Task: estimate the r2SCAN result for LiMnTeO6 (P312).
Answer: mean Bader basin volume (Li) 3.4 Å³, mean Bader basin volume (Mn) 6.5 Å³, mean Bader basin volume (Te) 8.6 Å³ and mean Bader basin volume (O) 13.2 Å³

Task: estimate the r2SCAN result for MoPdPt6 (P4/mmm).
Answer: states at Fermi level with spin-orbit coupling 0.88 per eV per atom

Q: What does r2SCAN give for MgRh2Ge (P4/mmm)?
A: The volume is 14 Å³ per atom.

Q: What does r2SCAN give for Ca2Cu2Al (Immm) (remark: metallic, and in good metals electrons carry most of the heat)?
A: The bulk over shear modulus is 1.85, the longitudinal sound speed is 4.97 km/s, the transverse sound speed is 2.79 km/s, the mean sound speed is 3.10 km/s, the Debye temperature is 334 K and the minimum lattice thermal conductivity is 0.77 W/(m K).

Q: What does r2SCAN give for BaRh2In2 (I4/mmm)?
A: The states at the Fermi level is 0.24 per eV per atom.

Q: What does r2SCAN+rVV10 give for Sr6PtSb2 (P-62m)?
A: The nearest neighbours (Sr–Pt) is 3.19 Å and the nearest neighbours (Sr–Sb) is 3.36 Å.

When SrSi6N8 (Imm2) is measured, the band gap is 3.6 eV (powder, diffuse reflectance edge).
Q: What does HSE06 give for SrSi6N8 (Imm2)?
A: The calculated least direct gap is 4.87 eV and the calculated band gap with spin-orbit coupling is 4.46 eV.

Task: estimate the r2SCAN result for FeNi2AuN (P4/mmm).
Answer: largest spin moment within a sphere 2.74 μB

Task: estimate the r2SCAN result for NaLi3(NO3)4 (R32).
Answer: hole mass (in the ab plane) 22 m_e

Task: estimate the HSE06 result for C4H5LiO2 (C2/c).
Answer: calculated band gap 5.0 eV

Task: estimate the r2SCAN result for Y2Ni4CuSb3 (P-4m2).
Answer: electrons per atom (filled shells, Y 4d) 2.2, band centre from the Fermi level (filled shells, Y 4d) -2.62 eV, electrons per atom (filled shells, Ni 3d) 9.0, band centre from the Fermi level (filled shells, Ni 3d) -1.92 eV, electrons per atom (filled shells, Cu 3d) 9.8 and band centre from the Fermi level (filled shells, Cu 3d) -2.88 eV

Task: estimate the r2SCAN result for Cs8Ga11Cl (R-3c).
Answer: mean Bader basin volume (Cs) 42.4 Å³, mean Bader basin volume (Ga) 32.4 Å³ and mean Bader basin volume (Cl) 36.2 Å³